We ran DFT-r2SCAN on Li2Zr2CN2 in R-3m and found that its heat of formation is -1.20 eV/atom. We ran DFT-r2SCAN on Na2SnTeO6 in R3 and found that its heat of formation is -1.68 eV/atom. When LiYPdPb in F-43m is calculated with DFT-PBE, the heat of formation is -0.65 eV/atom. We ran r²SCAN+rVV10 on CsAgCdO2 in P2/c and found that its heat of formation is -0.99 eV/atom. When Li2CuO2 in P-1 is calculated with DFT-r2SCAN, the heat of formation is -1.46 eV/atom. As measured, Li2CuO2 (Immm) has a formation enthalpy of -780.6 kJ/mol, or -1.618 eV/atom (powder, 298 K, HCl solution calorimetry at room temperature). We ran r²SCAN+U on K3U4O12 in R-3m and found that its heat of formation is -2.45 eV/atom. When Rh2Ge3S3 in R-3 is calculated with DFT-r2SCAN, the heat of formation is -0.51 eV/atom. When BaB2O3F2 in P31m is calculated with DFT-r2SCAN, the heat of formation is -3.19 eV/atom. When Mn7InO12 in Im-3 is calculated with DFT-r2SCAN, the heat of formation is -1.95 eV/atom. We ran DFT-r2SCAN on Fe5Co8Al3 in Pm-3m and found that its heat of formation is -0.35 eV/atom. When Mn2Rh4AlSi in R-3m is calculated with DFT-r2SCAN, the heat of formation is -0.83 eV/atom. We ran r²SCAN+rVV10 on ZnBeGe2N4 in P-42m and found that its heat of formation is -0.55 eV/atom.